Compound  Space group  System  Method  Result  lab value
PtSe2  Pa-3  -  r²SCAN+rVV10  electronic density of states near the Fermi level (within about 0.4 eV) 0.588 states/eV per atom  -
MnPd11  #71  FM  LDA  electronic density of states near the Fermi level (within about 0.4 eV) 1.478 states/eV per atom; spin polarization around the Fermi energy 11.30 %; largest single-site spin moment (m_max) 3.619 Bohr magnetons  -
NaO2V  #13  -  WC  electronic density of states near the Fermi level (within about 0.4 eV) 0.566 states/eV per atom; largest single-site spin moment (m_max) 1.238 Bohr magnetons  NaO2V (C2/m): ordered moment 0.98 μB (powder, for V)
Au2BiCu10In3  #47  -  r²SCAN  electronic density of states near the Fermi level (within about 0.4 eV) 0.282 states/eV per atom  -
SrPb3  R-3m  -  PBEsol  electronic density of states near the Fermi level (within about 0.4 eV) 0.502 states/eV per atom  -
FeNi9Zn2  P4/mmm  -3% biaxial strain in the (001) plane  PBEsol  electronic density of states near the Fermi level (within about 0.4 eV) 1.062 states/eV per atom; spin polarization around the Fermi energy -28.84 %; largest single-site spin moment (m_max) 2.590 Bohr magnetons; ΔE vs. the undeformed cell 16.34 meV per atom; mean biaxial stress (tension positive) -8.732 GPa  -
Sc2SiTe5Y3  #12  (010) plane strained biaxially by +1.6%, remaining dimensions unchanged  r²SCAN+D3(BJ)  electronic density of states near the Fermi level (within about 0.4 eV) 0.312 states/eV per atom; ΔE vs. the undeformed cell 6.639 meV per atom; mean biaxial stress (tension positive) 2.167 GPa  -
IrRh8RuV2  #12  shear strain of +1.2% between the [100] and [010] directions  r²SCAN+SOC  electronic density of states near the Fermi level (within about 0.4 eV) 0.886 states/eV per atom  -